HSE06 hybrid DFT run on rock salt InN, +3% strain applied along the [110] axis (remark: without LO-TO splitting) finished: maximum zone-center phonon frequency (no LO-TO splitting) = 337 cm-1 [experiment: InN (F-43m): highest zone-centre phonon 457 cm⁻¹ (film, Raman scattering)]
DFT (PBEsol) run on La-Cd-In compound La6Cd3In (Pmm2) (remark: without LO-TO splitting) finished: maximum zone-center phonon frequency (no LO-TO splitting) = 140 cm-1
PET-OMat-S (machine-learned potential) run on NaGeAs (P6_3mc) (remark: without LO-TO splitting) finished: maximum zone-center phonon frequency (no LO-TO splitting) = 261 cm-1
r2SCAN meta-GGA run on SnGeSi (Imm2) (remark: without LO-TO splitting) finished: maximum zone-center phonon frequency (no LO-TO splitting) = 420 cm-1
DFT-LDA run on RbBaSbCl6 (P312) (remark: doubtful: it relaxed to a cell whose proportions differ from the given one's by over 8%; without LO-TO splitting) finished: maximum zone-center phonon frequency (no LO-TO splitting) = 248 cm-1
r2SCAN+D3(BJ) run on AcOH (R-3m) (remark: without LO-TO splitting) finished: maximum zone-center phonon frequency (no LO-TO splitting) = 929 cm-1
r2SCAN meta-GGA run on hexagonal HfB2, under biaxial strain of +2.25% in the (10-10) plane, other dimensions fixed (remark: without LO-TO splitting) finished: maximum zone-center phonon frequency (no LO-TO splitting) = 804 cm-1
r2SCAN+rVV10 run on ordered Hf0.5Ti0.5Te3 (Pm) (remark: without LO-TO splitting) finished: maximum zone-center phonon frequency (no LO-TO splitting) = 257 cm-1
r2SCAN meta-GGA run on beta′-MoO3 (P2_1/c), under biaxial strain of +2% in the (001) plane, other dimensions fixed (remark: without LO-TO splitting) finished: maximum zone-center phonon frequency (no LO-TO splitting) = 1032 cm-1 [experiment: unstrained MoO3 (orthorhombic alpha, Pnma): highest zone-centre phonon 996 cm⁻¹ (300 K, micro-Raman)]
r2SCAN meta-GGA run on Ga5PAsSb3 (R3m), biaxially strained by +1.6% in the (10-10) plane (remark: without LO-TO splitting) finished: maximum zone-center phonon frequency (no LO-TO splitting) = 333 cm-1
HSE06+D3 run on α-N (Pa-3), at 1 GPa (remark: without LO-TO splitting) finished: maximum zone-center phonon frequency (no LO-TO splitting) = 2563 cm-1 [experiment: N2 (Pa-3) at ambient pressure: highest zone-centre phonon 2328 cm⁻¹ (Raman)]
r2SCAN meta-GGA run on Al3PSb2 (Pmm2) (remark: without LO-TO splitting) finished: maximum zone-center phonon frequency (no LO-TO splitting) = 407 cm-1
DFT (PBEsol) run on KAuSe (Cmcm) (remark: without LO-TO splitting) finished: maximum zone-center phonon frequency (no LO-TO splitting) = 236 cm-1
DFT (PBEsol) run on Rh-Pt compound RhPt3 (Pm-3m) (remark: without LO-TO splitting) finished: maximum zone-center phonon frequency (no LO-TO splitting) = 211 cm-1
MACE-MPA-0 (machine-learned potential) run on sodium palladium oxide Na2Pd3O4 (Immm) (remark: without LO-TO splitting) finished: maximum zone-center phonon frequency (no LO-TO splitting) = 519 cm-1
PET-MAD-S 1.6 (machine-learned potential) run on AuCa2O2Br (R-3m) (remark: without LO-TO splitting) finished: maximum zone-center phonon frequency (no LO-TO splitting) = 614 cm-1